Calculated properties

compound  symmetry  system  experiment  method  remark  result
SrCaCu$_2$Se$_4$  P4/mmm  -  -  SevenNet-l3i5 (machine-learned potential)  -  C$_{11}$ 75.27 GPa; C$_{12}$ 43.52 GPa; C$_{13}$ 28.80 GPa; C$_{33}$ 79.01 GPa; C$_{44}$ 14.45 GPa
TaS$_2$  -  2D sheet  -  DFT (PBE)  -  D(E) averaged from about 0.2 eV below to about 0.2 eV above E$_F$ 0.509 states/eV per atom
InAg3O2  Cmce  -0.5% biaxial strain in the (100) plane  -  PBE+D3(BJ)  -  D(E) averaged from about 0.4 eV below to about 0.4 eV above E$_F$ 0.118 states/eV per atom
cubic BaPbO3  Pm-3m  -  -  DFT (PBEsol)  -  incompressibility 113 GPa
Mg$_2$YNi$_9$  R$\bar{3}$m  -  -  DFT (PBE)  -  atomic volume 13.3 A^3/atom
body-centered cubic Ni  -  -  Ni (bcc, Im-3m): saturation moment per atom 0.52 μB (film under 3.5 nm thick on GaAs(001))  revPBE  -  net magnetization 0.56 Bohr magnetons per atom
MnFe2Si  Fm-3m  -  saturation moment per atom 0.44 μB (L2_1)  DFT (LDA)  -  net magnetization 0.75 Bohr magnetons per atom
YAuO$_2$  P6$_3$/mmc  -  -  SCAN  -  calculated E$_{gap}$ 2.92 eV
BAl$_2$N$_3$  P3m1  at p = 9 GPa  -  DFT (PBEsol)  -  relative volume change -3.588 %
TlGaSeTe  P4/mbm  -  -  HSE06@PBE  -  calculated E$_{gap}$ 0.96 eV
L21 Cu$_2$CoSn  -  -  -  LDA (VWN)  -  net magnetization 0.19 Bohr magnetons per atom
zinc-blende GaN  F-43m  -  band gap 3.3 eV (zincblende, 0 K, direct)  GW (G0W0 from PBE)  -  calculated E$_{gap}$ 2.63 eV
Hf2TiGeO8  Cm  -0.5% biaxial strain in the (001) plane  -  DFT (r2SCAN)  -  longest O–neighbour distance in the first coordination sphere 2.296 Å; perpendicular strain ε$_⊥$ along the (001) normal 0.402 %
MgF$_2$  R$\bar{3}$m  -  MgF2 (P42/mnm): band gap 12.0 eV  HSE06@PBE  -  calculated E$_{gap}$ 8.94 eV
α-LiSiNO  -  -  -  r2SCAN+D3(BJ)-ATM  -  CBM effective mass 0.50 m0
PtNi$_3$Ge$_4$  Pm  +1.5% (001) biaxial strain  -  vdW-DF-cx  -  N(E$_F$) 0.328 states/eV per atom
MnFePtCo  Pmmm  +0.5% biaxial strain in the (100) plane  -  DFT (PBEsol)  -  net magnetization 0.00 Bohr magnetons per atom
CsKAgLaCl6  F-43m  -  -  PET-OMAD-S (machine-learned potential)  -  ΔH$_f$ -1.69 eV atom⁻¹
Cu$_2$CoSnS$_4$  C2  -  -  DFT (PBEsol)  -  net magnetization 0.00 Bohr magnetons per atom
thiospinel Co$_3$S$_4$  -  -  volume 14.84 Å³/atom (diffraction)  DFT (PBEsol)  -  atomic volume 13.7 A^3/atom
Ca$_6$ZrO$_8$  Fm$\bar{3}$m  -  -  DFT (PBEsol)  without LO-TO splitting  highest-frequency Γ mode without LO–TO splitting 597 1/cm
Pd2Si  I4/mmm  -  Pd2Si (P-62m): Debye temperature 337 K (calorimetric, low-temperature specific heat)  PET-OMat-S (machine-learned potential)  doubtful  C$_{44}$ 40.75 GPa; Poisson's ratio (Hill) 0.397; polycrystalline longitudinal sound velocity 4.876 km/s; isotropic aggregate V$_S$ 2.016 km/s; Debye temperature (elastic) 271.5 K
cubic HfO$_2$  -  -  HfO2 (P21/c): highest zone-centre phonon 773 cm⁻¹ (Raman scattering)  DFT (PBE)  without LO-TO splitting  highest-frequency Γ mode without LO–TO splitting 572 1/cm
NaCl-type RbH  -  -  bulk modulus 10 GPa (powder, high-pressure X-ray diffraction)  DFT (PBE)  -  incompressibility 12 GPa